Crystal & Space group & System & Method & Remark & top zone-centre optical mode [cm-1] & experimental value \\
\hline
α-Pt$_2$Si & - & sheared by +1.12% between the [100] and [001] axes & r²SCAN & without LO-TO splitting & 337 & - \\
TiRu$_2$Ta & P4/mmm & - & r²SCAN & without LO-TO splitting & 252 & - \\
L12 ScAl$_3$ & - & at 5 gigapascals & r²SCAN & without LO-TO splitting & 371 & - \\
GaB2N2P & I-4m2 & - & LDA & without LO-TO splitting & 941 & - \\
nickeline (NiAs) & P6$_3$/mmc & - & PET-OMAD-S (machine-learned potential) & without LO-TO splitting & 295 & - \\
LaZn & Pm-3m & - & PET-OMat-S (machine-learned potential) & without LO-TO splitting & 113 & - \\
Au$_2$AgIn & P3m1 & - & GGA-PBEsol & without LO-TO splitting & 168 & - \\
MgHgSe$_2$ & P3m1 & - & GGA-PBEsol & without LO-TO splitting & 270 & - \\
alpha-Sn & - & (001) biaxial strain, ε = +0.5% & GGA-PBE & without LO-TO splitting & 180 & Sn (diamond cubic (alpha-Sn), Fd-3m): highest zone-centre phonon = 198 cm⁻¹ (film, 300 K, Raman spectroscopy) \\
TiW$_3$Al$_2$C$_2$ & P3m1 & - & GGA-PBEsol & without LO-TO splitting & 709 & - \\
YGaN$_2$ & P3m1 & - & LDA & without LO-TO splitting & 646 & - \\
rock-salt ScAs & - & at 10 gigapascals & PET-OMAD-S (machine-learned potential) & without LO-TO splitting & 287 & - \\
HfNbN2 & P-6m2 & - & r²SCAN & without LO-TO splitting & 597 & - \\
AlB2-type ScB$_2$ & P6/mmm & - & GGA-PBEsol & without LO-TO splitting & 779 & - \\
Ca2N & R-3m & -0.75% biaxial strain in the (0001) plane & PET-OMAD-S (machine-learned potential) & without LO-TO splitting & 413 & - \\
AlBAs2 & R3m & at 20 GPa & GGA-PBEsol & without LO-TO splitting & 706 & - \\
CsCl-type MgY & - & - & GGA-PBEsol & without LO-TO splitting & 228 & - \\
NbRuSi & F-43m & - & GGA-PBEsol & without LO-TO splitting & 268 & - \\
Hf2VN3 & P-3m1 & - & GGA-PBEsol & doubtful; without LO-TO splitting & 568 & - \\
HfZr$_3$Al$_2$C$_2$ & P3m1 & - & GGA-PBEsol & without LO-TO splitting & 593 & - \\
NaCl-type SrSe & - & - & PET-OMAD-S (machine-learned potential) & without LO-TO splitting & 135 & zone-centre TO phonon = 141 cm⁻¹ \\
Pb$_2$CdS$_3$ & P$\bar{3}$m1 & - & GGA-PBEsol & without LO-TO splitting & 244 & - \\
hexagonal Na3Sb & P63/mmc & - & GGA-PBEsol & without LO-TO splitting & 200 & - \\
rock-salt NaBr & - & - & GGA-PBEsol & without LO-TO splitting & 137 & NaBr (Fm-3m): highest zone-centre phonon = 135 cm⁻¹ (film, far-infrared transmission) \\
wurtzite CdS & P63mc & - & AM05 & without LO-TO splitting & 291 & CdS (F-43m): highest zone-centre phonon = 246 cm⁻¹ (film, 4.1 nm, 100 K, in situ resonant Raman) \\
rutile SnO$_2$ & - & (001) biaxial strain, ε = -2% & PBEsol+D3 & without LO-TO splitting & 769 & unstrained SnO2 (rutile, P42/mnm): highest zone-centre phonon = 782 cm⁻¹ (single crystal, B2g) \\
InB2N2P & I-4m2 & - & GGA-PBEsol & without LO-TO splitting & 864 & - \\
NiCuIn & I4mm & - & GGA-PBEsol & without LO-TO splitting & 204 & - \\
rock-salt YS & Fm$\bar{3}$m & -1% strain applied along the [110] axis & r²SCAN & without LO-TO splitting & 294 & - \\
SnGe & F$\bar{4}$3m & - & GGA-PBE & without LO-TO splitting & 220 & - \\
hcp Hf & P6$_3$/mmc & sheared by +4.5% between the [0001] and [11$\bar{2}$0] axes & PET-OMAD-S (machine-learned potential) & without LO-TO splitting & 118 & - \\
AuCu$_2$In & P3m1 & - & r²SCAN & without LO-TO splitting & 219 & - \\